DFT results

- IrHf (P4/mmm), with the lattice vectors of NbIr: SCAN DOS within ~0.2 eV of E_F 0.674 states/eV per atom, average Fermi velocity 6.998 10⁵ m/s
- bismuth oxyiodide (BiOI), sheet: rSCAN directional harmonic mean hole mass ⟨1/m_h*⟩⁻¹ 0.485 m0
- TiIrCo4 (F-43m), -1.2% uniaxial strain along [001]: PBEsol net magnetization 1.0 Bohr magnetons per atom
- WRh2Ga (I4/mmm): r²SCAN DOS within ~0.2 eV of E_F 0.670 states/eV per atom, average Fermi velocity 3.488 10⁵ m/s
- Sn₂InFe₃ (P6/mmm), under 4 GPa pressure: PBEsol V/N 17 Å^3/atom
- C₅H₁₀N₂Te₂ (C2/c): r²SCAN+D3(BJ) calculated smallest direct gap 1.606 eV
- InSbSTe₂ (Imm2): r²SCAN DOS within ~0.2 eV of E_F 0.444 states/eV per atom
- L12 Pt₃Fe, +1.6% strain along [111], no Poisson relaxation: r²SCAN (remark: not the ground state) DOS within ~0.2 eV of E_F 0.757 states/eV per atom, average Fermi velocity 4.132 10⁵ m/s, spin polarisation of the electronic states near the Fermi level -26.04 %, largest local spin magnetic moment μ_spin 3.527 μB, energy difference ΔE with respect to the unstrained lattice 4.296 meV atom⁻¹, tension-positive uniaxial stress 5.904 GPa; vs observed: unstrained Pt3Fe (Pm-3m): ordered moment = 3.3 μB (for Fe, neutron diffraction)
- Pd₅ScGe₂ (Immm): PET-OMat-S (machine-learned potential) (remark: without LO-TO splitting) top zone-centre optical mode 270 cm-1
- NiSi2 (Fm-3m): LDA C44 78.71 GPa, Poisson's ratio from the Hill-averaged bulk and shear moduli 0.350, v_L (polycrystal) 6.926 km/s, S-wave velocity of the polycrystalline material 3.329 km/s, Debye temperature (elastic) 476.2 K
- HfTa₂Sr₃O₉ (P3̄m1): PBEsol DOS within ~0.4 eV of E_F 0.205 states/eV per atom, G_VRH 84.14 GPa, modulus of elasticity (Hill average) 219.7 GPa, C11 294.4 GPa, C12 121.3 GPa, C13 150.6 GPa
- Cd₂Si₂PAs₃ (C2), P1 configuration, 67% heteroatomic pairs: r²SCAN calculated density 4.795 g/cc, mean nearest-neighbor separation 2.378 Å
- Bi₂NiZr₆ (P6̄2m): PBEsol DOS within ~0.2 eV of E_F 0.773 states/eV per atom
- SrZrO3 (Pnma), +3% biaxial strain in the (100) plane: r²SCAN m_e* 0.64 m0
- RhCrHf₂ (P4/mmm), with the lattice vectors of Ti₂CrRh: LDA (VWN) calculated E_gap 0.0 eV
- ReRbF₆ (R3̄m): SevenNet-l3i5 (machine-learned potential) lowest optical phonon frequency at Γ (imaginary shown as negative) -32.53 cm-1